| Compound | Space group | System | lab value | Theory | Remark | Calculated energy gap [eV] |
|---|---|---|---|---|---|---|
| CaOSb2Sr3 | Immm, no. 71 | - | - | HSE06 | - | 1.37 |
| Mg2Ga2Se2S3 | P-3m1 | - | - | DD-RSH-CAM with spin-orbit coupling | - | 3.10 |
| LaYS | P4/nmm | - | - | r2SCAN | - | 0.00 |
| AgLaSb2 | I4/mmm, no. 139 | - | AgLaSb2 (P4/nmm): band gap = 0 eV (a metal, no gap) | r2SCAN+rVV10 | - | 0.00 |
| CsCl-type RuTi | - | - | band gap = 0 eV (B2, a metal, no gap) | r2SCAN | - | 0.00 |
| GaGe3As | R-3m | - | - | HSE06 | - | 0.85 |
| AgTmS2 | I41md | - | - | r2SCAN+rVV10 | 4f levels left out | 1.29 |
| BiCsF6 | R-3, no. 148 | - | - | G0W0 with spin-orbit coupling | - | 7.40 |
| CdO6SnTe | P312, no. 149 | - | - | r2SCAN+rVV10 | - | 2.18 |
| F2O2Sr2 | C2/m, no. 12 | - | - | HSE06 | - | 5.43 |
| SbSnTe4 | P-3m1, no. 164 | - | - | r2SCAN+rVV10 | - | 0.00 |
| 2H-SnS2 | P-3m1 | - | band gap = 2.28 eV (single crystal, p-type, halogen-free vapor transport, 5% excess sulfur) | GW (G0W0@r2SCAN) | - | 2.58 |
| BiSbSe2S | P3m1 | - | - | HSE06 | - | 1.03 |
| In2MgTe4 | I-42m, no. 121 | start: r²SCAN | - | GW (G0W0@r2SCAN) | - | 1.85 |
| B2BeO6Th | Pca2_1, no. 29 | - | - | DD-r2SCANH with spin-orbit coupling | - | 7.71 |
| KLiMg3O4 | Cm, no. 8 | - | - | HSE06 | - | 5.05 |
| Na4SnO3 | Cc | - | - | r2SCAN+rVV10 | - | 2.07 |
| Os2VGa | Fm-3m | - | - | r2SCAN+rVV10 | - | 0.00 |
| IrPS | Pmn2_1, no. 31 | - | - | HSE06 | - | 1.96 |
| anti-Ruddlesden-Popper OP2Sr4 | - | - | - | r2SCAN | - | 1.57 |
| Al2GeSe3Br2 | P-3m1 | - | - | r2SCAN+D4 | - | 0.10 |
| F6I3Ta | P1, no. 1 | - | - | HSE06 | - | 2.34 |
| As2BaInLi | P3m1, no. 156 | - | - | HSE06 | - | 0.17 |
| hexagonal Mo5Si3 | - | - | Mo5Si3 (I4/mcm): band gap = 0 eV (metallic, no gap) | r2SCAN | - | 0.00 |